Computed values

When STO (space group R3m) is calculated with r²SCAN, the calculated least direct gap is 2.83 eV. In experiments on SrTiO3 (Pm-3m), the smallest direct gap is 3.85 eV (spectroscopic ellipsometry at room temperature).